Simulation summary

Measurements on KNaTe (Pnma) find a = 8.521 Å (Guinier X-ray powder diffraction, on the paper's own axes). Within GGA-PBEsol, KNaTe [Pnma] is found to have a calculated density of 3.179 g/cc, an avg. NN distance rNN of 3.239 Å, a lattice parameter a of 8.468 Å, a lattice constant b of 5.062 Å, a c lattice constant of 9.246 Å and an average nearest-neighbor distance at the 9-coordinate Te site of 3.386 Å.
CaMgCl₄ [P4/mmm] was studied in GGA-PBEsol, where its calculated density equals 2.539 g/cc, its avg. NN distance rNN equals 2.773 Å, its lattice parameter a equals 4.558 Å, its c lattice constant equals 6.490 Å and its average nearest-neighbor distance at the 10-coordinate Cl site equals 3.058 Å.
Within GGA-PBEsol, DyFe₂Si₂ [I4/mmm] is found to have a calculated density of 7.651 g/cc, an avg. NN distance rNN of 2.400 Å, a lattice parameter a of 3.901 Å, a c lattice constant of 9.421 Å and an average nearest-neighbor distance at the 4-coordinate Fe site of 2.242 Å.
In the lab, ZnI2 (P42/nmc) shows a = 4.338, c = 11.788 Å (HgI2 type (C13), tetragonal, 298 K). In the lab, ZnI2 (I41/acd) shows a density of 4.666 g/cm³ (287.2 K). ZnI₂ [P4₂/nmc] was studied in r2SCAN+D3(BJ), where its calculated density equals 4.893 g/cc, its avg. NN distance rNN equals 2.622 Å, its lattice parameter a equals 4.152 Å, its c lattice constant equals 12.57 Å and its average nearest-neighbor distance at the 4-coordinate Zn site equals 2.622 Å.
Within GGA-PBE, InAlTe₃ [P6₃/mmc] is found to have a calculated density of 5.387 g/cc, an avg. NN distance rNN of 2.816 Å, a lattice parameter a of 4.601 Å, a c lattice constant of 17.64 Å and an average first-shell bond length around the Te site of 2.924 Å.
Within PBE+D3(BJ), TiVS₂Te₂ [P3m1] is found to have a calculated density of 5.517 g/cc, an avg. NN distance rNN of 2.491 Å, a lattice parameter a of 3.414 Å, a c lattice constant of 12.47 Å and an average nearest-neighbor distance at the 6-coordinate Ti site of 2.588 Å.
Within GGA-PBE, CoMnO₂ [R3̄m] is found to have a calculated density of 5.933 g/cc, an avg. NN distance rNN of 2.167 Å, a lattice parameter a of 3.051 Å, a c lattice constant of 15.20 Å and an average nearest-neighbor distance at the 6-coordinate Mn site of 2.165 Å.
TiSiC₂ [P3m1] was studied in GGA-PBEsol, where its calculated density equals 3.584 g/cc, its avg. NN distance rNN equals 1.929 Å, its lattice parameter a equals 3.187 Å, its c lattice constant equals 15.80 Å and its average nearest-neighbor distance at the 4-coordinate Ti site equals 2.001 Å.